Compound, Space group, System, lab value, Functional, Remark, Result
Ni2MnPtO8, "P2/m, No. 10", -, -, r2SCAN+U, -, mean phonon frequency (Ni) 295 cm-1; mean phonon frequency (Mn) 281 cm-1; mean phonon frequency (Pt) 195 cm-1; mean phonon frequency (O) 450 cm-1
Y3Pd2Si3, Cmcm, -, -, DFT-r2SCAN, -, mean phonon frequency (Y) 142 cm-1; mean phonon frequency (Pd) 114 cm-1; mean phonon frequency (Si) 261 cm-1
Ba3SrN2F2, Cm, -, -, DFT-r2SCAN, -, strongest Raman line 173 cm-1; strongest Raman line percent of area 24; strongest Raman line efficiency 1200 ×10⁻⁹ per cm per sr; total Raman efficiency 4900 ×10⁻⁹ per cm per sr; mean electronic permittivity 4.85
ZrTaVO6, P42nm, at 300 K, -, r2SCAN+U, -, lattice thermal conductivity within one 100 nm grain (a) 5.3 W/(m K); lattice thermal conductivity within one 100 nm grain (b) 5.3 W/(m K); lattice thermal conductivity within one 100 nm grain (c) 4.0 W/(m K)
CrRhGeO6, "P4_2nm, No. 102", at 300 K, -, r2SCAN+U, -, frequency below which heat is carried (50%) 102 cm-1; frequency below which heat is carried (90%) 209 cm-1
BaSrZnP2, Cmc21, -, -, DFT-r2SCAN, -, band edge's slope at 300 K (valence edge at a fixed lattice) 0.07 meV/K; band edge's zero point shift (valence edge at a fixed lattice) 31 meV; band edge's shift at 300 K (valence edge at a fixed lattice) 45 meV
high-temperature LaBO3, -, -, -, DFT-r2SCAN, -, "rms displacement at 298 K (O, a) 0.095 Å; rms displacement at 298 K (O, b) 0.097 Å; rms displacement at 298 K (O, c) 0.122 Å"
CrTiSbO6, "P4_2nm, No. 102", at 600 K, -, r2SCAN+U, -, lattice thermal conductivity 9.7 W/(m K); isotopically pure lattice thermal conductivity 9.7 W/(m K); lattice thermal conductivity in 100 nm grains 6.6 W/(m K); lattice thermal diffusivity 2.7 mm²/s; isochoric heat capacity 3.52 MJ/(m³ K); heat capacity weighted anharmonic linewidth percent of frequency 2.4
Rb2TeSe4, C2/m, -, -, HSE06+SOC, -, undoped conductivity over relaxation time (900 K) 0.00073 ×10¹⁸ per Ω m s
Cu2ZnO4, "I4_1/amd, No. 141", -, -, DFT-r2SCAN, -, strongest infrared line 621 cm-1; strongest infrared line's intensity 2127 km/mol; total infrared intensity 2978 km/mol; highest polar longitudinal frequency 707 cm-1
VP2S6, "P1, No. 1", -, -, r2SCAN+rVV10 and HSE06, signs depend on the cell's orientation, piezoelectric strain coefficient (d11) -0.1 pC/N; piezoelectric strain coefficient (d12) -0.5 pC/N; piezoelectric strain coefficient (d13) -1.8 pC/N; piezoelectric strain coefficient (d14) 0.2 pC/N; piezoelectric strain coefficient (d15) 9.1 pC/N; piezoelectric strain coefficient (d16) -8.3 pC/N
La3AsO3, "C2/m, No. 12", at 300 K, -, DFT-r2SCAN, -, lattice thermal conductivity 2.6 W/(m K); isotopically pure lattice thermal conductivity 2.6 W/(m K); lattice thermal conductivity in 100 nm grains 2.1 W/(m K); lattice thermal diffusivity 1.5 mm²/s; isochoric heat capacity 1.76 MJ/(m³ K); heat capacity weighted anharmonic linewidth percent of frequency 3.0
CuScTe2, "R3m, No. 160", -, -, r2SCAN+rVV10, -, energy above hull 8 meV/atom; cohesive energy 4.26 eV/atom; density 5.80 g/cm³; formation energy with spin-orbit coupling -0.909 eV/atom
KCa12Si4O18(SO4)2F, "R-3m, No. 166", -, -, DFT-r2SCAN, -, "rms displacement at 298 K (S, c) 0.067 Å; rms displacement at 298 K (S, perpendicular to c) 0.086 Å; rms displacement at 298 K (O, c) 0.099 Å; rms displacement at 298 K (O, perpendicular to c) 0.097 Å; rms displacement at 298 K (F, c) 0.077 Å; rms displacement at 298 K (F, perpendicular to c) 0.076 Å"
Y3IrO6, R-3, -, -, DFT-HSE06, -, electronic permittivity 4.24; refractive index 2.06; birefringence 0.079; reflectance below the gap 0.120; electronic polarisability 16.7 Å³ per formula unit
Dy2W3O12, "C2/c, No. 15", -, -, DFT-r2SCAN, -, electron Frohlich coupling 4.25; electron polaron binding 263 meV; electron polaron mass 7.6 m_e; hole Frohlich coupling 5.52; mean longitudinal polar phonon 58 meV
Co3Sn2S2, R-3m, -, -, DFT-r2SCAN, -, mean phonon frequency (Co) 202 cm-1; mean phonon frequency (Sn) 118 cm-1; mean phonon frequency (S) 321 cm-1
HfF4, "P2_1/c, No. 14", at 600 K, -, DFT-r2SCAN, -, frequency below which heat is carried in 100 nm grains (50%) 63 cm-1; frequency below which heat is carried in 100 nm grains (90%) 190 cm-1
CsAg(NO3)2, "C2/m, No. 12", positive charge carriers (holes), -, HSE06+SOC, "The holes are so heavy that they may hop rather than move in bands, which the calculation assumes", Seebeck coefficient at 300 K (doping 1e+18 per cm³) 798 μV/K; Seebeck coefficient at 300 K (doping 1e+19 per cm³) 600 μV/K; Seebeck coefficient at 300 K (doping 1e+20 per cm³) 401 μV/K; Seebeck coefficient at 300 K (doping 1e+21 per cm³) 199 μV/K
La8O8Te3Se, P4/mmm, at 600 K, -, DFT-r2SCAN, -, lattice thermal conductivity within one 100 nm grain (a) 3.4 W/(m K); lattice thermal conductivity within one 100 nm grain (b) 3.4 W/(m K); lattice thermal conductivity within one 100 nm grain (c) 0.92 W/(m K)
Na2CrCl4, "P2_1/c, No. 14", -, -, r2SCAN+U, -, rms displacement along one axis at 298 K (Na) 0.173 Å; rms displacement along one axis at 298 K (Cr) 0.129 Å; rms displacement along one axis at 298 K (Cl) 0.139 Å
TeO2, "C2, No. 5", -, "TeO2 (alpha, tetragonal paratellurite, P41212): electronic permittivity = 5.38 (single crystal, along c, 300 K, FT-IR reflectance)", DFT-r2SCAN, -, strongest Raman line 522 cm-1; strongest Raman line percent of area 36; strongest Raman line efficiency 700 ×10⁻⁹ per cm per sr; total Raman efficiency 2000 ×10⁻⁹ per cm per sr; mean electronic permittivity 4.49
TiGeO3, I4/m, -, -, r2SCAN+U+rVV10, -, bulk modulus 39 GPa
BaGeAs2, I-42d, -, -, r2SCAN+rVV10, -, mean phonon frequency (Ba) 76 cm-1; mean phonon frequency (Ge) 179 cm-1; mean phonon frequency (As) 144 cm-1